Simulation summary

Calculations on tetragonal Ru2RhAl3 (space group P4/mmm, No. 123) with DFT (r2SCAN) yield an electric field gradient (EFG) Vzz at ruthenium nuclei of 1.03 ×10²¹ V/m², a quadrupole asymmetry parameter for ruthenium of 0.00, an absolute value of the nuclear quadrupole coupling constant of ruthenium of 11.5 MHz, a highest-frequency Ru NQR line of 3.44 MHz, an electric field gradient (EFG) Vzz at rhodium nuclei of -2.43 ×10²¹ V/m² and a quadrupole asymmetry parameter for rhodium of 0.00.
Calculations on Rb3Ta2BS11 (space group Cc) with r2SCAN+rVV10 yield an electric field gradient (EFG) Vzz at boron nuclei of 2.24 ×10²¹ V/m², a quadrupole asymmetry parameter for boron of 0.27, an absolute value of the nuclear quadrupole coupling constant of boron of 2.20 MHz and a highest-frequency B NQR line of 1.11 MHz.
Calculations on the 119Sn nuclear gamma resonance (NGR) spectrum of orthorhombic RbSrSnSe3 (space group Cmcm, No. 63) with r2SCAN+rVV10 yield an isomer shift (IS) at the Sn site relative to CaSnO3 or SnO2 of 2.28 mm/s, an electric quadrupole splitting at the tin nucleus of -1.06 mm/s, an electric field gradient (EFG) Vzz at tin nuclei of 12.4 ×10²¹ V/m² and a quadrupole asymmetry parameter for tin of 0.43.
With r2SCAN+rVV10, we obtain for PtGeSe3 (space group C2/m) an electric field gradient (EFG) Vzz at germanium nuclei of -2.18 ×10²¹ V/m², a quadrupole asymmetry parameter for germanium of 0.13, an absolute value of the nuclear quadrupole coupling constant of germanium of 10.3 MHz and a highest-frequency Ge NQR line of 1.72 MHz.
Calculations on monoclinic Ni3IrSb8 (space group P2/m, No. 10) with DFT (r2SCAN) yield a CIELAB lightness L* of 80, a redness (a*) of -1, a b* value of -1 and a chroma in the CIE L*a*b* colour space of 2.
With DFT (r2SCAN), we obtain for AgAu3Al2 (space group C2/m) a distance between the nearest gold and aluminum atoms of 2.58 Å and a distance between the nearest silver and gold atoms of 2.73 Å.
Calculations on Sr2IrPtIn4 (space group Amm2) with DFT (r2SCAN) (remark: metallic, and in good metals electrons carry most of the heat) yield a Pugh ratio (K/G) of 1.97, a P-wave velocity VP of 3.41 km/s, a speed of sound (transverse waves) of 1.88 km/s, a mean sound speed of 2.09 km/s, a θD of 215 K and a minimum lattice thermal conductivity of 0.47 W/(m K).
With DFT (r2SCAN), we obtain for tetragonal LaAuAl3 (space group I4mm, No. 107) an incompressibility of 92 GPa.
With r2SCAN+rVV10, we obtain for NaTc2Br8 (space group P-1) a me* of 5.90 m0.
Experiment gives AlN (P63mc) a shear modulus of 128 GPa (isotropic average), a Young's modulus of 345 GPa (298 K), a density of 3.3 g/cm³ (ceramic, 99% purity) and a bulk modulus of 211 GPa. Experiment gives AlN (hexagonal, P63mc) a Poisson's ratio of 0.25 (ceramic). With DFT (r2SCAN), we obtain for AlN (space group P42/mnm) a G of 109 GPa, an elastic modulus (E) of 276 GPa, a Poisson's ratio ν of 0.27, a ρ of 3.14 g/cm^3, an inverse volume compressibility of 197 GPa and a universal anisotropy factor AU of 0.35.
Calculations on tetragonal MnZn2 (space group I4_1/amd, No. 141) with DFT (r2SCAN) yield a largest sphere-integrated spin magnetic moment of 3.55 μB, an average spin splitting within 1 eV below the valence band maximum of 0.216 eV, a mean spin-splitting energy over the first 1 eV of the unoccupied bands of 0.25 eV, a maximal spin polarization P of the charge current of 28 % and a relative energy of the lowest-lying non-altermagnetic spin structure (lowest altermagnet taken as zero) of 8.2 meV per magnetic atom.
Calculations on trigonal TlPmGeBr6 (space group P312, No. 149) with r2SCAN+rVV10 (remark: 4f levels left out) yield a distance to the convex hull of 55 meV per atom, a ρ of 4.70 g/cm^3 and a formation enthalpy with spin-orbit coupling of -1.307 eV/atom.